Computed values

| compound | space group | system | functional | remark | top zone-centre optical mode [cm^-1] | measured |
|---|---|---|---|---|---|---|
| AuLa | Cmcm | under biaxial strain of +1% in the (001) plane | vdW-DF2 | doubtful: the pseudopotential, basis or grid may have caused an error; without LO-TO splitting | 117 | - |
| h-magnesium oxide | P6_3/mmc | (11-20) biaxial strain, ε∥ = -2.4%, ε⊥ = 0 | rigid-ion Morse (force field) | without LO-TO splitting | 669 | unstrained MgO (rocksalt, Fm-3m): highest zone-centre phonon 396.5 cm⁻¹ (single crystal, 295 K, infrared reflectance) |
| rock-salt YTe | Fm-3m | - | PET-MAD-S 1.6 (machine-learned potential) | without LO-TO splitting | 169 | - |
| wurtzite indium antimonide | - | - | BLYP | without LO-TO splitting | 154 | InSb (F-43m): highest zone-centre phonon 184.8 cm⁻¹ |
| indium monotelluride | P6_3/mmc | cell parameters taken from InSe | r²SCAN+D3(BJ)-ATM | without LO-TO splitting | 241 | - |
| ordered Si0.5Ge0.5 | Pmm2 | under biaxial strain of +1.5% in the (001) plane | GFN1-xTB (tight binding) | without LO-TO splitting | 413 | Si0.5Ge0.5 (diamond-type random alloy, Fd-3m): highest zone-centre phonon 490 cm⁻¹ (film, 300 K, Raman scattering) |
| barium aluminum tantalate | P4/mmm | (001) biaxial strain, ε∥ = +2%, ε⊥ = 0 | GGA-PBEsol | without LO-TO splitting | 691 | - |
| Mo4Nb | I4/mmm | - | MACE-MPA-0 (machine-learned potential) | without LO-TO splitting | 207 | - |